Simulation summary

Crystal & Symmetry & measured & Functional & Remark & Volume [Å³ per atom] \\
\hline
Sc3In2AlN6 & C2/m & - & DFT-PBE & - & 12 \\
As$_{3}$N$_{5}$ & Imm2, No. 44 & - & SevenNet-0 (machine-learned potential) & - & 12 \\
4H-Ge & - & Ge (Fd-3m): volume = 22.63 Å³/atom (diffraction) & DFT-PBE & - & 24 \\
Co$_{6}$NiRuSi$_{16}$ & Fm$\bar{3}$m, No. 225 & - & DFT-PBEsol & - & 13 \\
γ-GaSe & - & GaSe (P63/mmc): volume = 24.24 Å³/atom (diffraction) & PET-OMAD-S+D3(BJ) (machine-learned potential) & - & 23 \\
ZrSnGeSi$_{3}$N$_{8}$ & Pm, No. 6 & - & MACE-MPA-0 (machine-learned potential) & - & 13 \\
Na$_{2}$TaNbO$_{6}$ & P4/mmm, No. 123 & - & DFT (LDA) & - & 12 \\
Hf$_{2}$S$_{3}$Se & Cm, No. 8 & - & PBE+D3(BJ) & - & 22 \\
SnGeO$_{4}$ & Cmmm, No. 65 & - & DFT-PBEsol & - & 11 \\
ScGaO$_{3}$ & C2/m, No. 12 & - & DFT-PBE & - & 12 \\
HfZrTi$_{2}$O$_{8}$ & C222, No. 21 & - & DFT-PBEsol & - & 13 \\
W2TaMoGe2Si6 & I4mm & - & MACE-MPA-0 (machine-learned potential) & - & 14 \\
Li$_{2}$BiNbO$_{6}$ & R$\bar{3}$, No. 148 & - & MACE-MPA-0 (machine-learned potential) & - & 12 \\
FeRhSi & P-62m & - & SevenNet-l3i5 (machine-learned potential) & - & 14 \\
AgAl & P-6m2 & AgAl (R-3m): volume = 17.18 Å³/atom (diffraction) & DFT-PBEsol & - & 16 \\
Co$_{2}$B & I4/mcm, No. 140 & volume = 8.85 Å³/atom (diffraction) & MACE-MPA-0 (machine-learned potential) & - & 9 \\
Hf$_{2}$ZrAl & Pmm2, No. 25 & - & DFT-r2SCAN & - & 21 \\
brucite H2MgO2 & P-3m1 & volume = 8.20 Å³/atom (diffraction) & r2SCAN+rVV10 & - & 8 \\
CdCN2 & C2/m & CdCN2 (R-3m): volume = 13.10 Å³/atom (diffraction) & PET-MAD-S 1.6 (machine-learned potential) & - & 13 \\
SnPtTe$_{4}$ & C2/m, No. 12 & - & PET-OMat-S (machine-learned potential) & doubtful: it relaxed to a cell whose proportions differ from the given one's by over 8% & 30 \\
HfZrTi2Ge4Si4 & C222 & - & DFT-PBEsol & - & 16 \\
CrF$_{2}$ & P2$_{1}$/c, No. 14 & volume = 12.96 Å³/atom (diffraction) & PET-OMat-S (machine-learned potential) & - & 14 \\
ZrTaN2 & P-6m2 & - & PET-OMAD-S (machine-learned potential) & - & 11 \\
NaScSi2O6 & C2/c & volume = 11.38 Å³/atom (diffraction) & MACE-MPA-0 (machine-learned potential) & - & 12 \\
Co1 Mg1 O6 Ti2 & R3 & - & rigid-ion Morse (force field) & - & 11 \\
ZrGe$_{2}$SiO$_{8}$ & Pm, No. 6 & - & DFT-r2SCAN & - & 10 \\
TaWMo & Cmmm & - & DFT-PBEsol & - & 16 \\
Rb$_{2}$PtC$_{2}$ & P$\bar{3}$m1, No. 164 & volume = 26.08 Å³/atom (diffraction) & PET-OMat-S (machine-learned potential) & - & 27 \\
Ni$_{2}$Cu$_{3}$ & I4/mmm, No. 139 & - & SevenNet-l3i5 (machine-learned potential) & - & 11 \\
MgAu$_{2}$SiS$_{4}$ & Pmn2$_{1}$, No. 31 & - & PET-MAD-S 1.6+D3(BJ) (machine-learned potential) & - & 21 \\
InGa$_{2}$P$_{3}$ & I$\bar{4}$m2, No. 119 & - & PET-OMAD-S (machine-learned potential) & - & 22 \\
MgZnO2 & P4/mmm & - & DFT-PBE & - & 10 \\